We ran r²SCAN+rVV10 on MgTiGeO5 [Amm2] (+2.4% biaxial strain in the (010) plane, other dimensions held) (remark: doubtful) and found that its hole conductivity effective mass (directional harmonic mean) is 2.342 m0. We ran LDA on Ta3WC4 [C2/c, No. 15] and found that its ΔEf is -0.49 eV per atom. We ran PW91 on tetragonal perovskite lead titanate (-1.6% [001] uniaxial strain) and found that its V/N is 13.9 Å3/atom. When unstrained PbTiO3 (P4mm) is measured, the volume is 12.62 Å³/atom (298 K, diffraction). When CaSrZr2O6 [Cmmm, No. 65] is calculated with WC, the calculated VBM–CBM gap is 3.17 eV. We ran PBE on Hf3NbO8 [P-4m2, No. 115] and found that its V/N is 11.1 Å3/atom. We ran non-SCC DFTB (tight binding) on w-BN [P63mc] (+0.8% biaxial strain in the (10-10) plane) and found that its V/N is 6.5 Å3/atom. Experimentally, unstrained BN (F-43m) has a volume of 5.91 Å³/atom (diffraction). We ran r²SCAN+rVV10 on Li2H2OSe [Pm, No. 6] and found that its electron band mass is 0.39 m0. When WPt6Al6 [Cm] (-3% biaxial strain in the (001) plane, other dimensions held) is calculated with r²SCAN, the calculated VBM–CBM gap is 0.00 eV. When LiNi4Au2Cd [Pmmm, No. 47] (using the LiPt4Au2Cd cell parameters) is calculated with LDA, the mean nearest-neighbour distance is 2.684 Å and the mean bond length between the Ni site and its 12 nearest neighbours is 2.790 Å. When Ti3Ir3GeSi2 [P-6, No. 174] is calculated with PBE, the electronic DOS in a window of about ±0.2 eV centered on the Fermi energy is 0.734 states/eV per atom. When Ba2TiSnO6 [Fm-3m, No. 225] is calculated with rigid-ion Morse (force field), the bulk modulus is 159 GPa. When Rb3FeO3 [C2/m, No. 12] is calculated with PBE+U, the ΔEf is -1.60 eV per atom.